Experiment gives GaTe (C2/m) a volume of 29.94 Å³/atom (diffraction). At the PET-OMAD-S+D3(BJ) (machine-learned potential) level, ε-GaTe shows a volume of 27.8 Å³ per atom.

According to r2SCAN, Zn substituting for Al (next to 6 Al, 2 Ni and 3 Pt) in monoclinic Al3NiPt (Cm) (-0.5% biaxial strain in the (11-20) plane, 1/18 doping) (remark: doubtful: it includes the strain energy of another functional's geometry) has a substitution energy of 0.95 eV.

At the MS2 level, Ge substituting for Ga in a sheet of InGaTe2 (25% Ge) shows a calculated widest gap near the Fermi level of 0.475 eV and a calculated gap between filled and empty levels of 0.000 eV.

Experiment gives LiI (Fm-3m) an ionisation energy of 7.3 eV (photoemission threshold). According to RPBE, the (110) facet of cubic LiI (4.2-Å-thick slab) has an ionization energy of 5.99 eV.

At the r2SCAN level, the (11-20) facet of trigonal InAgAu3 (P3m1) (4.6-Å-thick slab) (remark: doubtful) shows a density of states within about 0.2 eV of the Fermi level of 0.259 states/eV per atom.

According to r2SCAN, a substitutional Mg dopant in hexagonal close-packed Ti (4.17% Mg-doped) has a lattice constant a of 2.940 Å, a lattice constant c of 4.653 Å, a mean distance from the doped site to its 12 nearest neighbours of 2.934 Å and a change in volume per atom of 0.647 %.

At the PBE level, a neutral Cu vacancy defect in tetragonal GaCuI4 (I-4) (30-site supercell, all Δμ = 0 relative to the elemental phases) (remark: doubtful: it includes the strain energy of another functional's geometry) shows a formation energy of 0.54 eV.

At the MACE-MPA-0 (machine-learned potential) level, rhombohedral LiSbTi2O6 (R3) shows a highest zone-centre vibration of the computed cell of 763.2 cm⁻¹.

When SiO2 (amorphous) is measured, the electron affinity is 0.9 eV (298 K). According to PBE+D3(BJ), the (110) surface of stishovite (SiO2) (P42/mnm) (11.8 Å film) has an electron affinity of 3.89 eV.

At the PBEsol level, the (11-20) facet of rhombohedral NbTiCN (R3m) (6.1-Å-thick slab) shows a surface energy of 3.17 J/m².

At the PET-MAD-S 1.6 (machine-learned potential) level, the (10-10) facet of trigonal MoVN2 (P-3m1) (7.2-Å-thick slab) shows a surface energy of 2.28 J/m².

According to PBEsol, the (110) surface of Na3Li3Cl4I2 (P2/m) (10.4 Å film) has an electron affinity of 2.53 eV.

At the PBE level, neutral C in an interstitial position in body-centered cubic Nb (periodic cell with 32 atoms) shows a density of states within about 0.4 eV of the Fermi level of 1.127 states/eV per atom.

At the EAM (force field) level, tetragonal CuNiCo (I4mm) shows a bulk modulus of 157 GPa.

According to PBE, tetragonal AuAg (P4/mmm) has a density of states within about 0.4 eV of the Fermi level of 0.270 states/eV per atom, a shear modulus (Hill average) of 29.90 GPa and a Young's modulus (Hill average) of 82.83 GPa.

At the PW91 level, the (111) facet of beta-Co (8.0-Å-thick slab) shows a density of states within about 0.2 eV of the Fermi level of 0.754 states/eV per atom, a spin polarisation near the Fermi level of -60.19 % and a largest spin moment on one atom of 1.723 μB.